Calculated properties

1. lithium monoarsenide (space group P4/mmm): PET-OMAD-S (machine-learned potential) V/N 15.7 Å^3/atom; vs experimental value: LiAs (P21/c): volume 18.01 Å³/atom (diffraction)
2. LaCuPb intermetallic (space group P6$_{3}$/mmc): PET-OMat-S (machine-learned potential) V/N 25.8 Å^3/atom
3. AuIn$_{4}$ intermetallic (space group C2/m), uniaxial [010] strain of +1.6%: PET-OMat-S (machine-learned potential) V/N 26.3 Å^3/atom
4. cobalt palladium silicide Co$_{3}$PdSi$_{8}$ (space group Pmmm): GFN1-xTB (tight binding) V/N 14.4 Å^3/atom
5. WGeSi (space group Cmcm), uniaxial [100] strain of +0.8%: PET-OMAD-S (machine-learned potential) V/N 14.2 Å^3/atom
6. iron cobalt nickel boride FeCo$_{2}$NiB$_{4}$ (space group Pm), biaxial ε$_{∥}$ = +1%, (010) plane: PET-OMat-S (machine-learned potential) V/N 7.9 Å^3/atom
7. TiAlO3 (space group R3c), +1% uniaxial strain along [1-100]: DFT-PBEsol V/N 9.5 Å^3/atom
8. magnesium cadmium telluride Mg$_{3}$Cd$_{5}$Te$_{8}$ (space group Pm): DFT (LDA) V/N 33.3 Å^3/atom
9. Sb2Te3 (space group R-3m), +1% biaxial strain in the (0001) plane: PBE+D3(BJ) V/N 31.7 Å^3/atom; vs experimental value: unstrained Sb2Te3 (R-3m): volume 31.24 Å³/atom (diffraction)
10. zinc-blende BP (space group F-43m): DFT-r2SCAN V/N 11.6 Å^3/atom; vs experimental value: volume 11.68 Å³/atom (diffraction)
11. NaLiClBr (space group R3m), biaxial ε$_{∥}$ = -3%, (0001) plane: PET-OMat-S (machine-learned potential) V/N 21.1 Å^3/atom
12. layered lithium cobalt dioxide (space group R-3m), uniaxial [0001] strain of +1.5%: DFT-PBEsol V/N 8.0 Å^3/atom; vs experimental value: unstrained LiCoO2 (R-3m): volume 8.06 Å³/atom (diffraction)